Calculated properties

formula & space group & case & method & remark & result & measured \\
\hline
Li5NbO5 & C2/m & Pb substituting for Li (site 2 of 3), 1 in 15 & PBEsol & - & lattice constant a 9.879 Å; lattice constant b 4.049 Å; lattice constant c 5.907 Å; mean distance from the doped site to its 5 nearest neighbours 2.437 Å; change in volume per atom 3.570 % & - \\
(0 0 1)-oriented monoclinic Pb2P2S7 surface & No. 5 & 21.8 Å film & PBEsol & - & theoretical band gap 1.92 eV & - \\
ScSb3Se2Te4 & - & 2D sheet & HSE06 & doubtful & electron affinity 3.92 eV & - \\
(1 0 0)-oriented orthorhombic ordered GaP0.5As0.5 surface & No. 31 & 4.0 Å film & HSE06@PBE & - & theoretical band gap 2.62 eV & bulk GaP0.5As0.5 (alloy, F-43m): band gap 2.05 eV \\
tetragonal Mg2GeO4 & No. 122 & - & r2SCAN & - & volume 12.1 Å³ per atom & Mg2GeO4 (Fd-3m): volume 10.01 Å³/atom (diffraction) \\
rhombohedral ZrSeTe & No. 160 & - & LDA+SOC & doubtful & density of states within about 0.2 eV of the Fermi level 0.401 states/eV per atom & - \\
(0 1 0)-oriented orthorhombic ordered In0.5Ga0.5N surface & No. 26 & 17.7 Å film & PBEsol+D3(BJ) & doubtful: it includes the strain energy of another functional's geometry & surface energy 1.86 J/m² & - \\
orthorhombic Ti2SO & No. 44 & - & PBEsol & without LO-TO splitting & top optical phonon 484 cm⁻¹ & - \\
TiAu4 & I4/m & (110) surface, 13.6 Å film & WC & - & density of states within about 0.2 eV of the Fermi level 0.506 states/eV per atom & - \\
rhombohedral ordered In0.6Ga0.4P0.6As0.4 & No. 160 & - & PBE+D3(BJ) & doubtful: it includes the strain energy of another functional's geometry & energy of formation -0.21 eV per atom & - \\
rhombohedral ordered Al0.25In0.75As0.25Sb0.75 & No. 160 & - & PBEsol & - & volume 31.5 Å³ per atom & - \\
orthorhombic TiGeSi & No. 43 & - & r2SCAN & - & density of states within about 0.2 eV of the Fermi level 0.344 states/eV per atom & - \\
(1 1 0)-oriented cubic ordered Nb0.5Ta0.5Mo surface & No. 225 & 9.0 Å film & WC & - & density of states within about 0.2 eV of the Fermi level 0.917 states/eV per atom & - \\
MgO & Fm-3m & (001) surface, 4.3 Å film & PBE & - & ionization potential 5.28 eV & MgO (Fm-3m): ionisation energy 6.7 eV (MIES) \\
(11-20)-oriented trigonal ordered Sn0.25Si0.75 surface & No. 156 & 4.0 Å film, hydrogen-capped & PBEsol & - & electron affinity 2.82 eV & - \\
orthorhombic ordered Sn0.5Si0.5O2 & No. 30 & - & PBE+D3 & - & hole mass (harmonic mean over directions) 1.904 m_e & - \\
cubic CaTiO3 & Pm-3m & - & GW (G0W0@PBE) & - & theoretical band gap 3.47 eV & CaTiO3 (orthorhombic, Pnma): band gap 3.6 eV \\
zinc-blende CdSe & No. 216 & - & PBE0@PBE & - & theoretical smallest direct gap 2.099 eV & band gap 1.7 eV (sphalerite, 300 K, direct) \\
(1 0 0)-oriented theta-Al2O3 surface & - & 11.5 Å film & PBE & - & ionization potential 7.14 eV & - \\
monoclinic SnTaSe4 & No. 12 & 2D sheet, 1 layer & PBE+D3(BJ) & - & mean distance to the nearest neighbour 2.640 Å; height between the outermost atoms 3.457 Å; lattice constant a 3.619 Å; lattice constant b 12.98 Å & - \\
orthorhombic CrWO6 & No. 38 & - & PBEsol & doubtful & lattice constant a 7.014 Å; lattice constant b 5.499 Å; lattice constant c 5.551 Å; density 5.146 g/cm³; mean distance to the nearest neighbour 1.702 Å; mean distance from Cr to its 4 nearest neighbours 1.675 Å & - \\
Rh & - & (0001) surface slab, about 11 Å thick, with Co for the outermost Rh & PBEsol & - & mean distance to the nearest neighbour 2.539 Å; height between the outermost atoms 8.305 Å; distance from a replaced site to the nearest atom of the rest of the film 2.501 Å & - \\
monoclinic CrPS4 & No. 12 & 2D sheet, 2 layers & HSE06 & - & theoretical band gap 2.10 eV & bulk CrPS4 (C2/m): optical gap 1.4 eV (optical absorption edge) \\
monoclinic ZrTiPTe2 & No. 12 & 2D sheet, 2 layers & optB88-vdW & - & work function 5.09 eV & - \\
(0 0 1)-oriented tetragonal SnAuCu surface & No. 139 & 19.4 Å film & WC & doubtful: it includes the strain energy of another functional's geometry & surface energy 0.88 J/m² & - \\
La2PtAu & Amm2 & (010) surface, 5.9 Å film & optB88-vdW & - & surface energy 1.32 J/m² & - \\
(0 0 1)-oriented B20 AlPt surface & - & 4.9 Å film & PBE & - & mean distance to the nearest neighbour 2.527 Å; distance between the film's outermost nuclei 3.127 Å; shortest distance between two atoms 2.506 Å & - \\
monoclinic ordered In0.2Ga0.4Al0.4As & No. 8 & - & PBE & - & volume 24.8 Å³ per atom & - \\
tetragonal Al2NiTa & No. 119 & - & PBE & - & lattice constant a 3.808 Å; lattice constant c 8.168 Å; density 8.234 g/cm³; mean distance to the nearest neighbour 2.692 Å; shortest distance between two atoms 2.692 Å & - \\
Hf2SnS6 & C2/m & sheet, 1 layer & HSE06@PBE & - & ionization potential 7.15 eV & - \\
trigonal ordered Ge0.2Si0.8C & No. 156 & Sb-for-Ge substitution, 1 in 4 & mBJ & - & theoretical widest gap near the Fermi level 2.520 eV; theoretical gap between filled and empty levels 0.000 eV & - \\
monoclinic W2VNb & No. 10 & Re-for-W substitution (next to 4 V and 4 W), 6.25% Re & PBE & - & density of states within about 0.4 eV of the Fermi level 0.736 states/eV per atom & - \\